Crystal  Space group  Case  Functional  Remark  Computed band gap [eV]  measured
CsCdSb  I41md  -  r2SCAN+rVV10  -  0.0  -
NaAlH4  P-1  -  DFT-PBE  -  5.1  -
KAuF4  I4/mcm  -  DD-r2SCANH with spin-orbit coupling  -  7.8  -
BeNaBr₃  C2, #5  -  hybrid DFT (HSE06)  -  5.8  -
Li2SiN2  Ibam  -  hybrid DFT (HSE06)  -  5.2  -
LiSiON  Pca21  -  hybrid DFT (HSE06)  -  7.1  -
SrRe₂O₈ (strontium perrhenate)  I4/m, #87  -  hybrid DFT (HSE06)  -  5.7  -
Sr₂YTaO₆ (strontium yttrium tantalate)  Fm-3m, #225  -  r2SCANh  -  4.9  Sr2YTaO6 (P21/c): band gap 4.7 eV (powder, diffuse reflectance)
ThTe₂I₂  C2/m, #12  -  r2SCAN+D4  -  1.1  -
IrSbS  Pca2₁, #29  -  hybrid DFT (HSE06)  -  1.8  -
YTa4Fe8  P6/mmm  -  DFT (r2SCAN)  -  0.0  -
VCrI₄  Imma, #74  -  r2SCAN+rVV10  -  0.0  -
NbScI₆  P2/m, #10  -  r2SCAN+D4  -  0.4  -
Bi₂O₂BrCl  P4mm, #99  -  hybrid DFT (HSE06)  -  3.3  -
PbBaSi₂O₆  Cmcm, #63  -  hybrid DFT (HSE06)  -  5.1  -
GeAs₂Te₄  C2/m, #12  -  vdW-DF3-opt2  -  0.3  -
Y₃LaS₄  I4/mmm, #139  -  DFT (r2SCAN)  -  0.0  -
V₂ZrB₆  P6/mmm, #191  -  DFT-PBE  -  0.0  -
NaGe₂N₃  Cm, #8  -  DD-r2SCANH with spin-orbit coupling  -  3.9  -
TlAuSe2  Pmmm  -  hybrid DFT (HSE06)  -  0.0  -
RbTlSe2  I4/mcm  start: r²SCAN  GW (G₀W₀@r2SCAN)  -  2.3  -
Hf₂ON₂  P-3m1, #164  -  hybrid DFT (HSE06)  -  2.8  -
Ga₆Cu₂Co  I4/mmm, #139  -  DFT (r2SCAN)  -  0.0  -
TiDyO₃Cl  C2/m, #12  -  hybrid DFT (HSE06)  4f levels left out  4.9  -
MoCl₅ (molybdenum(V) chloride)  P-1, #2  -  r2SCAN+U+rVV10  -  0.7  -
Pa₂SrO₆  P-3m1, #164  -  DD-r2SCANH with spin-orbit coupling  -  5.4  -
Na2Pt2SnSi  P21  -  DFT (r2SCAN)  -  0.0  -
Zr₂ThS₄  P2/m, #10  -  hybrid DFT (HSE06)  -  0.0  -
CoNa₂O₃  Cmcm, #63  -  DFT (r2SCAN)  -  0.7  -
Pb(OH)Cl (lead chloride hydroxide)  Pnma, #62  -  hybrid DFT (HSE06)  -  4.4  -
RbAg2As  I41/amd  -  HSEsol  -  1.0  -
ZnPt₃Zr₂  P4/mmm, #123  -  DFT (r2SCAN)  -  0.0  -